Mn-Fe-Co compound MnFeCo6 in P4/mmm, No. 123 / vdW-DF-cx (remark: doubtful) / density of states within about 0.2 eV of the Fermi energy 1.349 states/eV per atom / spin polarization around the Fermi energy -29.93 % / maximum local spin moment 2.515 Bohr magnetons
cubic BaTiO3 in Pm-3m, No. 221, under uniaxial strain of +0.5% in the [110] direction / PBEsol (remark: doubtful) / direction-averaged hole mass mh (harmonic mean) 1.131 m_e
Pt5SSe6Te3 in P3m1, No. 156, -1% (0001) biaxial strain / r2SCAN+D3(BJ) / density of states within about 0.4 eV of the Fermi energy 0.306 states/eV per atom / total energy per atom referenced to zero strain 1.636 meV atom⁻¹ / direction-averaged in-plane stress σip (positive for tension) -1.319 GPa
Ti-Pd-Zn compound TiPd2Zn in P4/mmm, No. 123 / r2SCAN (remark: doubtful: the k-mesh, or the interpolation on it, may be too coarse) / density of states within about 0.2 eV of the Fermi energy 0.772 states/eV per atom / mean carrier speed at the Fermi energy 3.153 10⁵ m/s
wurtzite AlSb in P63mc / RPBE+D3 / bulk modulus 53 GPa; vs experiment: AlSb (zincblende, F-43m): bulk modulus = 58 GPa
GeSi3 in Fmm2, No. 42, -2% (100) biaxial strain / LDA / total energy per atom referenced to zero strain 9.311 meV atom⁻¹ / direction-averaged in-plane stress σip (positive for tension) -3.503 GPa
strontium barium lead sulfide SrBaPb2S6 in I-42m, No. 121, at 3 GPa / PBEsol / atomic volume 26 Å^3/atom
NbVNi6 in C2/m, +2% uniaxial strain along [001] / PBEsol / density of states within about 0.2 eV of the Fermi energy 0.534 states/eV per atom / total energy per atom referenced to zero strain 2.417 meV atom⁻¹ / uniaxial tensile stress (negative in compression) 3.481 GPa
GeBiSb3Te7 in P3m1, -3.6% biaxial strain in the (0001) plane, other dimensions held / rev-vdW-DF2 / average nearest-neighbor distance ⟨dNN⟩ 2.992 Å / shortest bond length from Ge to its first coordination sphere 2.935 Å / maximum distance from Ge to its first-shell neighbors 2.937 Å
B2 NiAl in Pm-3m, No. 221, -2.4% strain along [001], no Poisson relaxation / EAM (force field) / total energy per atom referenced to zero strain 4.430 meV atom⁻¹ / uniaxial tensile stress (negative in compression) -5.554 GPa
Pb5ZnS5Se in P2, No. 3 / PET-OMAD-S (machine-learned potential) / heat of formation -0.5 eV atom⁻¹
tantalum niobium carbide TaNbC2 in P-6m2, No. 187 / r2SCAN / atomic volume 13 Å^3/atom
SnGeO3 in C2/m, No. 12, +0.75% (001) biaxial strain / rev-vdW-DF2 / atomic volume 14 Å^3/atom
shandite-type Ni3Sn2S2, +1% (11-20) biaxial strain / PBEsol / cell parameter a 5.449 Å / lattice parameter c 13.17 Å / density ρ 7.097 g/cm3 / average nearest-neighbor distance ⟨dNN⟩ 2.316 Å / shortest bond length from S to its first coordination sphere 2.167 Å / maximum distance from S to its first-shell neighbors 2.170 Å; vs experiment: unstrained Ni3Sn2S2 (R-3m): a = 5.471, c = 13.209 Å (powder neutron diffraction at room temperature); unstrained Ni3Sn2S2 (rhombohedral, R-3m): density = 6.97 g/cm³ (calculated from X-ray cell)
cobalt cadmium zinc oxide CoCdZn4O6 in R3, No. 146 / CHGNet 0.3.0 (machine-learned potential) / lowest optical-branch frequency at the BZ center (negative for an imaginary mode) 72.24 cm^-1
Hg6PAs in P-6m2, No. 187, lattice fixed to that of Hg6PSb / PBE+D3(BJ) / density of states within about 0.2 eV of the Fermi energy 0.486 states/eV per atom
zirconium hafnium carbide ZrHfC2 in R-3m, No. 166, lattice fixed to that of ZrTaC2 / r2SCAN (remark: without LO-TO splitting) / highest phonon wavenumber at q = 0 (without LO–TO splitting) 737 cm^-1
ScAgSTe in Pmm2, No. 25 / PBEsol / Voigt–Reuss–Hill shear modulus 30.91 GPa / polycrystalline Young's modulus (Hill) 77.88 GPa / ν (Hill average) 0.260 / isotropic aggregate VP 4.039 km s⁻¹ / shear sound speed (polycrystalline) 2.300 km s⁻¹ / Debye temperature from elastic constants 270.8 K
cubic Pb2ScNbO6 in Fm-3m / MACE-MPA-0 (machine-learned potential) / atomic volume 14 Å^3/atom
layered perovskite Sr2RuO4 in I4/mmm, +0.8% biaxial strain in the (001) plane / PBE / cell parameter a 3.912 Å / lattice parameter c 12.81 Å / density ρ 5.762 g/cm3 / average nearest-neighbor distance ⟨dNN⟩ 2.130 Å / shortest bond length from Sr to its first coordination sphere 2.438 Å / maximum distance from Sr to its first-shell neighbors 2.773 Å; vs experiment: unstrained Sr2RuO4 (I4/mmm): a = 3.887, c = 12.747 Å (diffraction); unstrained Sr2RuO4 (K2NiF4 type, I4/mmm): density = 5.911 g/cm³
AlBN2 in R3m, No. 160, +2% (0001) biaxial strain / PBEsol / total energy per atom referenced to zero strain 11.04 meV atom⁻¹ / direction-averaged in-plane stress σip (positive for tension) 10.62 GPa
Cu2S in P43212, +1% uniaxial strain along [110], other dimensions held / r2SCAN+D3(BJ)-ATM (remark: doubtful) / direction-averaged hole mass mh (harmonic mean) 0.996 m_e; vs experiment: Cu2S (P21/c): hole mass = 1.82 m_e (2.2e+19 carriers per cm³, 300 K, undoped)
BC2N in Pmm2, No. 25, under uniaxial strain of +1.5% in the [010] direction / PBE / lowest optical-branch frequency at the BZ center (negative for an imaginary mode) 645.1 cm^-1 / mean high-frequency relative permittivity 5.861
SrSc2TiO6 in R32 / PBE / atomic volume 13 Å^3/atom
Ge2SSe3 in C2, No. 5, +1.2% (001) biaxial strain / r2SCAN / average electron effective mass 0.89 m_e
silver gallium oxide AgGaO2 in I-42d, No. 122 / r2SCAN / atomic volume 14 Å^3/atom; vs experiment: AgGaO2 (Pna21): volume = 13.59 Å³/atom (293 K, diffraction)
GeSi2O6 in C222, No. 21 / PBEsol (remark: doubtful) / shortest bond length from Ge to its first coordination sphere 1.749 Å / maximum distance from Ge to its first-shell neighbors 1.749 Å
HfZrSi2O8 in P1, No. 1 / PBE / atomic volume 24 Å^3/atom
α-Si3N4 in P31c, No. 159, -2.4% (0001) biaxial strain / PBE / cell parameter a 7.622 Å / lattice parameter c 5.741 Å / density ρ 3.226 g/cm3 / average nearest-neighbor distance ⟨dNN⟩ 1.721 Å / shortest bond length from Si to its first coordination sphere 1.712 Å / maximum distance from Si to its first-shell neighbors 1.750 Å; vs experiment: unstrained Si3N4 (α, P31c): a = 7.748, c = 5.618 Å (298 K), density = 3.2 g/cm³ (ceramic, hot pressed)
AlH3 in R-3c, +2% uniaxial strain along [0001] / LDA / lowest optical-branch frequency at the BZ center (negative for an imaginary mode) 267.1 cm^-1
Cu-Ni-Sn compound Cu5NiSn2 in Pmm2, No. 25, under uniaxial strain of -1.6% in the [010] direction / PBE / atomic volume 14 Å^3/atom
3C-SiC in F-43m, +1.5% biaxial strain in the (001) plane / r2SCAN / average electron effective mass 0.30 m_e; vs experiment: unstrained SiC (zincblende, F-43m): electron mass = 0.31 m_e